{"compound": "SnSiO4", "space_group": "P2", "system": "N substituting for O (site 2 of 6), 8.33% N", "method": "mBJ", "theoretical gap between filled and empty levels [eV]": 3.571}
{"compound": "Al₇CoTi₄", "space_group": "#47", "method": "MACE-MPA-0 (machine-learned potential)", "remark": "not the ground state", "bulk modulus [GPa]": 134}
{"compound": "Hf", "system": "(112̄0) thin film, about 10 Å thick", "method": "PBEsol", "theoretical band gap [eV]": 0.00}
{"compound": "GeSiTi", "space_group": "#43", "system": "substitutional Zr on the Ti site (Zr_Ti), 8.33% Zr", "method": "r2SCAN", "density of states within about 0.4 eV of the Fermi level [states/eV per atom]": 0.338}
{"compound": "LiAgTa2Te6", "space_group": "C2/m", "method": "PET-OMAD-S (machine-learned potential)", "remark": "without LO-TO splitting", "highest zone-center phonon frequency [cm-1]": 437}
{"compound": "NiPt", "space_group": "#187", "method": "vdW-DF-cx", "density of states within about 0.2 eV of the Fermi level [states/eV per atom]": 1.732, "spin polarisation near the Fermi level [%]": -74.53, "largest spin moment on one atom [μB]": 0.786, "observed": "Ni0.5Pt0.5 (alloy, Fm-3m): ordered moment = 0.28 μB (for Ni, magnetic diffuse neutron scattering)"}
{"compound": "ordered Mg₀.₅Zn₀.₅O", "space_group": "#160", "system": "substitutional Li on the Zn site (Li_Zn) (site 1 of 2), 1 in 8", "method": "PBEsol", "theoretical widest gap near the Fermi level [eV]": 1.838, "theoretical gap between filled and empty levels [eV]": 0.000, "observed": "Mg0.5Zn0.5O (alloy, P63mc): band gap = 4.5 eV (film)"}
{"compound": "CoNi₂S₄", "space_group": "#70", "system": "substitutional Fe on the Co site (Fe_Co), 1 in 4", "method": "RPBE", "remark": "doubtful", "density of states within about 0.4 eV of the Fermi level [states/eV per atom]": 0.511}
{"compound": "BaLiAgGeSe4", "space_group": "I-4", "method": "PBE", "hole mass (harmonic mean over directions) [m_e]": 0.569}
{"compound": "α-cristobalite O₂Si", "system": "(001) surface plane, 15.5 Å film", "method": "PBE+D3", "ionization energy [eV]": 7.85, "observed": "O2Si (amorphous): ionisation energy = 9.4 eV"}
{"compound": "ordered Sn₀.₂₅Si₀.₇₅O₂", "space_group": "#71", "system": "substitutional Ag on the Si site (Ag_Si) (6-fold site), 1 in 12", "method": "MACE-MPA-0 (machine-learned potential)", "substitution energy [eV]": 9.03}
{"compound": "B₂Mo₃", "space_group": "#127", "system": "substitutional Ga on the B site (Ga_B), 1 in 12", "method": "RPBE", "density of states within about 0.4 eV of the Fermi level [states/eV per atom]": 0.546}
{"compound": "Cs₅Sb₃Sr₂", "space_group": "#139", "system": "(100) surface plane, 11.7 Å film", "method": "PBEsol", "electron affinity [eV]": 1.93}
{"compound": "GeO₄Ti", "space_group": "#14", "system": "(001) surface plane, 7.4 Å film", "method": "PBEsol", "mean distance to the nearest neighbour [Å]": 1.843, "distance between the film's outermost nuclei [Å]": 6.378, "shortest distance between two atoms [Å]": 1.787}
{"compound": "AgKO₃Si", "space_group": "#15", "method": "SevenNet-l3i5 (machine-learned potential)", "remark": "doubtful: it relaxed to a cell whose proportions differ from the given one's by over 8%", "formation energy [eV/atom]": -1.79}
{"compound": "Cl₄Cr₂FeInO₄", "system": "ultrathin sheet", "method": "r2SCAN", "remark": "not the ground state; doubtful: it includes the strain energy of another functional's geometry", "energy of mixing from InCr3O4Cl4 and InFe3O4Cl4 as such sheets [meV/atom]": 0.884}
{"compound": "Mg₆O₅S", "space_group": "#10", "method": "PBEsol", "lattice constant a [Å]": 5.425, "lattice constant b [Å]": 3.108, "lattice constant c [Å]": 7.626}
{"compound": "C", "space_group": "#69", "system": "ultrathin sheet, 2 layers", "method": "SCC-DFTB+LJ (tight binding)", "theoretical band gap [eV]": 0.00, "observed": "C (graphene): band gap = 0.5 eV (monolayer, film, epitaxial layer periodically bonded to SiC substrate, grown at 1360 C; not free-standing graphene, angle-resolved photoemission)"}
{"compound": "MoO₃-II", "system": "ultrathin sheet, 1 layer", "method": "rVV10", "cleavage energy [J/m2]": 0.42}
{"compound": "CN₃Ta₂V₂", "space_group": "#42", "method": "PBE", "energy of mixing from TaVN2 and TaVC2 in the Pmm2 structure [meV/atom]": -13.46}
{"compound": "CdMgO₄Zn₂", "space_group": "#6", "method": "SCAN", "mean electron effective mass [m_e]": 0.22}
{"compound": "LaO₃Y", "space_group": "#11", "system": "(010) surface plane, 7.5 Å film", "method": "PBE0@PBE", "theoretical smallest direct gap [eV]": 5.263}
{"compound": "NiAs-type MoN", "method": "PBE", "density of states within about 0.2 eV of the Fermi level [states/eV per atom]": 0.798, "mean Fermi velocity [10⁵ m/s]": 3.645}
{"compound": "InAl5", "space_group": "C2/m", "system": "(010) surface, 18.2 Å film", "method": "PBE", "work function [eV]": 4.12}